DFT results

According to DFT (r2SCAN), tetragonal TaBe8Sn3Si4As16 in I-4 has a calculated E_g of 0.31 eV. According to DFT (r2SCAN), tetragonal HfNi15Sn4 in P4/mmm has a calculated E_g of 0.00 eV. According to DFT (r2SCAN), Lu3Ni2Ga4 in P-6 has a calculated E_g of 0.00 eV. At the r²SCAN+rVV10 level, cubic Zn3N2 (zinc nitride) in Ia-3 (spin-restricted) shows a calculated E_g of 0.12 eV. Experiment gives Zn3N2 (cubic anti-bixbyite, Ia-3) an optical gap of 1.35 eV (film, optical transmittance and reflectance). At the hybrid DFT (HSE06) level, rhombohedral Al2(CN2)3 in R-3c shows a calculated E_g of 4.18 eV. According to hybrid DFT (HSE06), monoclinic MnGa35N36 in Cm has a calculated E_g of 1.43 eV. At the r²SCANh level, monoclinic TiAl35As18P18 in Pm shows a calculated E_g of 1.41 eV. According to DD-r²SCANH with spin-orbit coupling, Zn2HfO4 in C2/m has a calculated E_g of 5.66 eV.